Calculated properties

LaBa2SbO6 (Fm-3m) was studied in PBEsol+U+SOC, where its computed smallest direct gap equals 4.139 eV.

Within HSE06, CaRuSi3 (Cmmm) is found to have a computed band gap of 0.00 eV.

Within PBEsol, Cu3Pt4Co (I4/mmm) is found to have a lattice constant a of 3.854 Å, a lattice constant c of 14.23 Å, a density of 16.18 g/cm³ and a mean distance to the nearest neighbour of 2.615 Å.

Within PBEsol, BiSc3Se2 (Immm) is found to have a formation energy of -1.32 eV/atom.

Within WC, Ti4TaAl5 (P4/mmm) (+1.6% biaxial strain in the (001) plane) is found to have a density of states within about 0.2 eV of the Fermi level of 0.842 states/eV per atom.

IrMg3O6 (R-3) (ε_biax = +2% in the (0001) plane, all other strains zero) was studied in PBEsol, where its density of states within about 0.4 eV of the Fermi level equals 0.630 states/eV per atom, its energy relative to the unstrained cell equals 8.171 meV/atom and its mean in-plane stress, positive in tension equals 6.191 GPa.

Within r2SCAN, pyrochlore Ta2Ca2O7 (biaxial ε_∥ = -2%, (001) plane) is found to have a volume of 12.6 Å³/atom. As measured, unstrained Ta2Ca2O7 (Fd-3m) has a volume of 12.67 Å³/atom (diffraction).

Within PBEsol, Y4N2STe2 (C2/m) (-1.6% strain applied along the [001] axis) is found to have an energy relative to the unstrained cell of 0.560 meV/atom and a uniaxial stress, positive in tension of -0.327 GPa.